Computed values

At the r²SCAN level, Hf$_{2}$O$_{5}$Se$_{2}$Y$_{2}$ in I4/mmm, no. 139 (at 4 gigapascals) shows a cell parameter a of 3.903 Å, a c-axis lattice parameter of 24.02 Å, a density of 7.015 g/cm3 and a mean NN distance of 2.244 Å. At the GGA-PBE level, SrSnO3 in Imma (+0.75% biaxial strain in the (001) plane) shows a cell parameter a of 5.822 Å, a unit-cell parameter b of 8.199 Å, a c-axis lattice parameter of 5.793 Å, a density of 6.109 g/cm3, a mean NN distance of 2.172 Å and a shortest Sn–X distance (X in the first shell) of 2.084 Å. As measured, unstrained SrSnO3 (perovskite, Pnma) has a density of 6.434 g/cm³ (from unit-cell volume). At the GGA-PBEsol level, LiNbO3-type manganese metastannate (at 2.5 gigapascals) shows a cell parameter a of 5.363 Å, a c-axis lattice parameter of 13.98 Å, a density of 6.339 g/cm3, a mean NN distance of 2.053 Å and an average nearest-neighbor distance at the 6-coordinate Sn site of 2.086 Å. At the GGA-PBEsol level, a 2D slab of MoNbSe$_{4}$ shows a cell parameter a of 3.351 Å, a unit-cell parameter b of 5.804 Å, a mean NN distance of 2.538 Å and a geometric thickness (center to center of the outermost atoms) of 3.359 Å. At the GGA-PBEsol level, N$_{2}$TiW in P-6m2, no. 187 (-1% equibiaxial strain in (0001)) shows a cell parameter a of 2.838 Å, a c-axis lattice parameter of 5.458 Å, a density of 11.32 g/cm3, a mean NN distance of 2.122 Å, a shortest N–X distance (X in the first shell) of 2.111 Å and a maximum first-shell N–neighbour separation r$_{max}$ of 2.154 Å. At the GGA-PBE level, ordered Si$_{2.5}$Ge$_{0.5}$P$_{4}$ in Pm, no. 6 (+3% equibiaxial strain in (010)) shows a cell parameter a of 9.896 Å, a unit-cell parameter b of 3.574 Å, a c-axis lattice parameter of 9.920 Å, a density of 2.512 g/cm3, a mean NN distance of 2.281 Å and a shortest Ge–X distance (X in the first shell) of 2.354 Å. At the GGA-PBEsol level, B$_{8}$CrFe in P2/m, no. 10 (uniaxial strain ε = +3% along [100]) shows a cell parameter a of 4.712 Å, a unit-cell parameter b of 2.900 Å, a c-axis lattice parameter of 5.333 Å, a density of 4.429 g/cm3, a mean NN distance of 1.775 Å and a shortest Cr–X distance (X in the first shell) of 2.029 Å. At the GGA-PBE level, m-B$_{3}$Ni$_{4}$ (+1.5% equibiaxial strain in (100)) shows a cell parameter a of 6.302 Å, a unit-cell parameter b of 4.967 Å, a c-axis lattice parameter of 7.965 Å, a density of 7.274 g/cm3, a mean NN distance of 2.002 Å and a shortest B–X distance (X in the first shell) of 1.877 Å. Experimentally, B3Ni4 (C2/c) has a = 6.428, b = 4.88, c = 7.819 Å (crystal structure refinement, on the paper's own axes). Experimentally, unstrained B3Ni4 (monoclinic, C2/c) has a density of 7.43 g/cm³ (theoretical density).